With PET-MAD-S 1.6 (machine-learned potential), we obtain for cubic CsPbBr$_{3}$ (Pm-3m) ([110] axis strained uniaxially by -3%) an energy relative to the unstrained cell of 1.904 meV/atom and a uniaxial stress, positive in tension of -0.486 GPa. With GGA-PBEsol, we obtain for ordered Ta$_{0.5}$Nb$_{0.5}$ (Cmmm) a lowest optical phonon at the zone centre (negative if imaginary) of 116.9 cm⁻¹. In experiments on Si (Fd-3m), the volume is 20.02 Å³/atom (diffraction). Calculations on beta-tin Si with vdW-DF-cx yield a volume of 15.5 Å³/atom. Calculations on BaPbZr$_{2}$O$_{6}$ (Pmm2) with vdW-DF yield a volume of 15.6 Å³/atom. Calculations on ordered Si$_{2.5}$Ge$_{0.5}$Sb$_{4}$ (Pm) with DFT-LDA yield a density of states within about 0.4 eV of the Fermi level of 0.326 states/eV per atom. With PBE0+D3(BJ)-ATM, we obtain for KMgScN2 (P-4m2) a computed smallest direct gap of 4.192 eV. With PBE0@PBE, we obtain for CsAlSeTe (Fmmm) (uniaxial [010] strain of +3%, laterally clamped) a computed band gap of 3.72 eV. With SevenNet-l3i5 (machine-learned potential), we obtain for NiWMoAl (F-43m) (remark: without LO-TO splitting) a highest zone-center phonon of 252 cm-1. With PET-OMat-S (machine-learned potential), we obtain for CaSnMoO6 (P312) a volume of 13.8 Å³/atom. Calculations on Hf$_{4}$CAs$_{4}$ (I4/mmm) with PET-OMat-S (machine-learned potential) yield a volume of 25.9 Å³/atom. Calculations on InAuS$_{3}$ (C2/c) (biaxial ε$_{∥}$ = +2.4%, (100) plane) with GGA-PBEsol yield a hole mass (harmonic mean over directions) of 1.402 m_e. In the lab, CdF2 (Fm-3m) shows a band gap of 8.0 eV (approximate). Calculations on CdF$_{2}$ (P4$_{2}$/mnm) with GW (G0W0@PBE) yield a computed band gap of 5.55 eV. With GGA-PBEsol, we obtain for ordered Sn$_{0.2}$Si$_{0.8}$C (Imm2) (biaxial ε$_{∥}$ = +0.5%, (001) plane) (remark: doubtful) a mean electronic relative permittivity of 7.758 and a long-wavelength refractive index (mean over directions) of 2.785. Calculations on ZrNbFe$_{4}$ (F-43m) with GGA-PBE yield a computed band gap of 0.00 eV. Calculations on TiW$_{3}$Al$_{2}$C$_{2}$ (P3m1) with GGA-PBEsol yield a volume of 13.1 Å³/atom. With r²SCAN, we obtain for FePd2Pt (Fmmm) (spins alternating (010) planes) (remark: doubtful: it includes the strain energy of another functional's geometry) an energy relative to the ferromagnetic start of 147.2 meV per Fe atom. With GGA-PBE, we obtain for a 2D sheet of GaAs (remark: doubtful) a density of states within about 0.2 eV of the Fermi level of 0.096 states/eV per atom. Calculations on Ta3NbCr2N6 (Pm) (spins ferromagnetic) with vdW-DF-C09 yield a density of states within about 0.4 eV of the Fermi level of 0.430 states/eV per atom, a spin polarisation near the Fermi level of 62.34 % and a largest spin moment on one atom of 1.433 μB. With WC, we obtain for RbLaAu4O8 (I-4) (-3.6% biaxial strain in the (001) plane) (remark: doubtful) a hole mass (harmonic mean over directions) of 3.447 m_e. With GGA-PBEsol, we obtain for In$_{2}$Ga$_{3}$AlAs$_{6}$ (Cm) a formation energy of -0.27 eV/atom. With BLYP, we obtain for TiLi$_{2}$Al (Fm-3m) a volume of 15.4 Å³/atom. Calculations on Ba$_{3}$Fe$_{3}$Al$_{2}$ (P6$_{3}$/mmc) with GGA-PBE yield a largest spin moment on one atom of 2.270 μB. When AuBr (I41/amd) is measured, the volume is 27.85 Å³/atom (diffraction). Calculations on AuBr (Fm-3m) with optB88-vdW yield a volume of 24.7 Å³/atom. With GGA-PBE, we obtain for a 2D sheet of GeSe (under an in-plane biaxial strain of -2%) a lowest optical phonon at the zone centre (negative if imaginary) of 78.21 cm⁻¹. With GGA-PBE, we obtain for PtNiGeSi (P4mm) a density of states within about 0.2 eV of the Fermi level of 0.287 states/eV per atom. Calculations on YTaCu$_{2}$Si$_{4}$ (P4mm) with rSCAN (remark: doubtful: it includes the strain energy of another functional's geometry) yield a formation energy of -0.37 eV/atom. With HSE, we obtain for TiInO$_{3}$ (R3c) a computed band gap of 0.00 eV. Calculations on InGa$_{2}$AlP$_{4}$ (Cm) with DFT-LDA yield a hole mass (harmonic mean over directions) of 0.203 m_e. Experiment gives ZnS (P63mc) a band gap of 3.84 eV (6H). With r²SCAN, we obtain for 6H-ZnS (P63mc) (started as P63mc (form 2)) a computed band gap of 2.55 eV. With HSE, we obtain for Ge$_{5}$Si (P2/m) a computed smallest direct gap of 1.143 eV. With GFN1-xTB (tight binding), we obtain for SnGeSi$_{4}$N$_{8}$ (Pm) an electron effective mass of 1.51 m_e. Calculations on bcc Sr (biaxial ε$_{∥}$ = -0.8%, (001) plane) with PBEsol+SOC yield a density of states within about 0.2 eV of the Fermi level of 1.135 states/eV per atom.